DFT results

scandium zirconate [#146] was studied in HSE06, where its calculated least direct gap equals 5.80 eV and its calculated band gap with spin-orbit coupling equals 5.72 eV. In experiments on Nd2Hf2O7 (Fd-3m), the band gap is 5.0 eV (single crystal, ultraviolet absorption). pyrochlore neodymium hafnium oxide was studied in HSE06 (remark: 4f levels left out), where its calculated band gap equals 5.52 eV. MnCoRhSi [P4/nmm] was studied in r2SCAN, where its net moment equals 1.25 μB/atom. Within r2SCAN, AlRhO3 [#148] is found to have a shear modulus of 122 GPa and a Young's modulus of 315 GPa. Ti4O7 [C2/m] (spin-orbit: if heavy) was studied in r2SCAN, where its logarithmic mean energy of the phonons that couple in r2SCAN, with any correction for spin-orbit coupling equals 28.9 meV, its London penetration depth without defects in r2SCAN, with any correction for spin-orbit coupling equals 108 nm, its coherence length without defects in r2SCAN, with any correction for spin-orbit coupling equals 203 nm, its spread of the superconducting gap over the Fermi surface in r2SCAN, with any correction for spin-orbit coupling equals 170 % and its product of λ and the phonons' mean square energy in r2SCAN, with any correction for spin-orbit coupling equals 606 meV². Within PBEsol with the coupling to phonons, Sc3ZrC3O [#221] is found to have a Sommerfeld coefficient γ of 7.87 mJ/(mol K²). Within r2SCAN, YZr2Co2NiSb3 [#156] is found to have a lattice thermal conductivity along a at 300 K by the Boltzmann equation in r2SCAN of 10.89 W/(m K), a lattice thermal conductivity along b at 300 K by the Boltzmann equation in r2SCAN of 10.89 W/(m K), a lattice thermal conductivity along c at 300 K by the Boltzmann equation in r2SCAN of 8.38 W/(m K), a free path beyond which half of the heat is carried at 300 K by the Boltzmann equation in r2SCAN of 37.5 nm, a mean lattice thermal conductivity with one isotope of each element at 300 K by the Boltzmann equation in r2SCAN of 10.27 W/(m K) and a share of the heat-carrying phonons' scattering that is by four-phonon collisions at 300 K by the Boltzmann equation in r2SCAN of 4.6 %. Within Boltzmann equation in r²SCAN, ordered Mg0.75Cd0.25S [#215] is found to have a share of the lattice thermal conductivity that is tunnelling between modes at 300 K by the Boltzmann equation in r2SCAN of 1.83 %, a ratio of the best direction's lattice thermal conductivity to the worst's at 300 K by the Boltzmann equation in r2SCAN of 1.00, a lattice thermal conductivity in r2SCAN at 300 K in the worst direction of 12.7 W/(m K), a mean width of the phonons, as a share of their frequency, at 300 K by the Boltzmann equation in r2SCAN of 0.94 % and a mean lattice thermal conductivity at 300 K by the Boltzmann equation in r2SCAN of 12.69 W/(m K). Within r²SCAN+U, Fe5NbO10 [P-1] is found to have a volume of 10.8 Å³/atom. Within linear response in r²SCAN, Ti2V3C5 [R-3m] (spin-orbit: if heavy) is found to have an electron-phonon coupling λ of 0.93. Within r2SCAN, the (110) yttrium oxide fluoride surface [#13] is found to have a surface energy of 1.03 J/m2. Within r2SCAN, PtZn4 [#8] is found to have an energy of formation of -0.35 eV/atom.